First-principles data

At the PBE+D3(BJ) level, Hf2Ta2TiSe10 (P3m1) (biaxial ε∥ = +0.5%, (0001) plane) shows an a of 3.576 Å, a c of 30.18 Å, a mass density of 7.735 g/cm3, a mean nearest-neighbour (NN) spacing of 2.616 Å, a minimum first-shell coordination distance d_min of Ta of 2.618 Å and a maximum first-shell Ta–neighbour separation r_max of 2.620 Å.
According to MACE-MPA-0 (machine-learned potential), Sr3HfTi2O9 (P-3m1) (biaxial ε∥ = -1.5%, (0001) plane) has an E(ε) − E(0) of 6.133 meV atom⁻¹ and an average of the two in-plane principal stresses (tension taken as positive) of -5.171 GPa.
According to GGA-PBE, MnFeSi (P63/mmc) (on the lattice of MnFeGe) has a near-Fermi-level density of states (DOS, window half-width ≈ 0.2 eV) of 0.699 states/eV per atom, an electron spin polarization in an energy window around EF of -7.55 % and a maximum site-projected spin moment of 2.342 Bohr magnetons.
At the SevenNet-0 (machine-learned potential) level, ordered ZnS0.5Se0.5 (P3m1) (+2% [11-20] uniaxial strain) (remark: without LO-TO splitting) shows an ω_max(Γ) of 260 cm⁻¹.
According to MS2, GeSi3C3Sn (Pm) (remark: doubtful: it includes the strain energy of another functional's geometry) has a formation enthalpy of 0.50 eV per atom.
At the GGA-PBE level, matlockite-type BaFBr (P4/nmm) (-2.4% [110] uniaxial strain) shows a cell volume per atom of 25.9 Å^3/atom. In experiments on unstrained BaFBr (P4/nmm), the volume is 25.20 Å³/atom (diffraction).
According to MACE-MPA-0+D3(BJ) (machine-learned potential), α-Rh2O3 (biaxial ε∥ = +0.75%, (10-10) plane) has a cell volume per atom of 10.8 Å^3/atom.
At the GGA-PBEsol level, ordered CdS0.25Se0.5Te0.25 (Pm) ((010) biaxial strain, ε∥ = +2.25%, ε⊥ = 0) shows an average of the two in-plane principal stresses (tension taken as positive) of 2.304 GPa.
At the GGA-PBE level, wurtzite AlN (P63mc) (+0.5% biaxial strain in the (10-10) plane) shows an orientationally averaged effective hole mass (harmonic average) of 0.652 m0, an E(ε) − E(0) of 0.612 meV atom⁻¹ and an average of the two in-plane principal stresses (tension taken as positive) of 1.956 GPa.
At the HSE06@PBE level, AgLi3H8N4 (I-4) (biaxial ε∥ = -1.5%, (001) plane) shows a calculated Eg^dir of 3.575 eV.
According to PW91, Ta2NbN3 (P-3m1) (remark: doubtful: it includes the strain energy of another functional's geometry) has a formation enthalpy of -1.00 eV per atom.
At the GGA-PBEsol level, MgCuMn4O8 (F-43m) shows a formation enthalpy of -1.76 eV per atom.
At the GGA-PBEsol level, Ta2RuCu (P4mm) shows a basal-plane ρλ of 13.10 10⁻¹⁶ Ω m² and a c-axis resistivity–mean free path product of 17.38 10⁻¹⁶ Ω m².
At the SevenNet-0 (machine-learned potential) level, CoAg2Cu (Pmm2) (at 3 GPa) shows a cell volume per atom of 14.6 Å^3/atom.
At the PBE+U level, La2Y2Ni3O10 (I4/mmm) shows a magnetic moment per atom of 0.23 μB/atom.
At the GGA-PBEsol level, WS3 (P-421m) (remark: doubtful: it includes the strain energy of another functional's geometry) shows a structural energy difference relative to the P6/mmm form of -59.09 meV atom⁻¹.
According to HSE06@PBE, ordered Si1.5Ge1.5N4 (Pm) (biaxial ε∥ = +2.25%, (010) plane) has a calculated Eg^dir of 4.140 eV.
According to PBE+D3(BJ), YOI (P4/nmm) has a me* of 1.59 m0.
At the SevenNet-l3i5 (machine-learned potential) level, Ba2ZrPbO6 (P4/mmm) shows a formation enthalpy of -2.47 eV per atom.
At the GGA-PBE level, C11b WSi2 (biaxial ε∥ = -3.6%, (001) plane) (remark: without LO-TO splitting) shows an ω_max(Γ) of 435 cm⁻¹. Measurements on WSi2 (I4/mmm) find a highest zone-centre phonon of 450 cm⁻¹ (film, Raman scattering).
According to GGA-PBEsol, cubic Mg2Ge has a longitudinal wave velocity of the polycrystalline aggregate of 5.937 km s⁻¹, a polycrystalline transverse sound velocity of 3.698 km s⁻¹ and a Debye temperature ΘD from the average sound velocity of 436.2 K. In experiments on it, the Debye temperature is 363 K (300 K).
According to MACE-MPA-0 (machine-learned potential), LuYSc2O6 (P4/mmm) has a frequency of the lowest Γ-point optical mode (negative values denote imaginary frequencies) of -225.9 cm⁻¹.
At the GGA-PBEsol level, KBr (Pm-3m) shows an E − E_rocksalt of 47.96 meV atom⁻¹.
According to MACE-MPA-0 (machine-learned potential), W6PtAl (Pm-3) has a cell volume per atom of 15.7 Å^3/atom.
According to PBE+D3(BJ), Mg3Al2N4 (C2/c) (+3% uniaxial strain along [001]) has an E(ε) − E(0) of 3.993 meV atom⁻¹ and an applied uniaxial stress (σ > 0 for tension) of 4.157 GPa.
According to GGA-PBE, rock-salt RbI (Fm-3m) (remark: without LO-TO splitting) has an ω_max(Γ) of 65 cm⁻¹. Experiment gives RbI (Fm-3m) a highest zone-centre phonon of 76 cm⁻¹ (film, far-infrared transmission).
According to GFN1-xTB (tight binding), ordered PbS0.2Se0.2Te0.6 (I4mm) (+1.6% [001] uniaxial strain) has an E(ε) − E(0) of 1.599 meV atom⁻¹ and an applied uniaxial stress (σ > 0 for tension) of 0.894 GPa.
According to MACE-MPA-0+D3(BJ) (machine-learned potential), ordered Ga0.5Al1.5O3 (R-3) (biaxial ε∥ = +1%, (0001) plane) has a cell volume per atom of 9.5 Å^3/atom.
According to LDA, GeSSe (C2) (C2 ordered phase) (remark: doubtful: it includes the strain energy of another functional's geometry) has a formation enthalpy of -0.28 eV per atom.
At the HSE06 level, spinel FeIn2S4 (+3.6% strain along the [001] axis, no transverse cell relaxation) shows a magnetic moment per atom of 0.57 μB/atom.
At the GGA-PBEsol level, Ag3Cu3Sn2 (Pmm2) (biaxial ε∥ = +0.75%, (100) plane) shows a cell volume per atom of 16.4 Å^3/atom.
At the PBE+U level, Mn2Ni2OF6 (Fd-3m) shows a cell volume per atom of 11.9 Å^3/atom.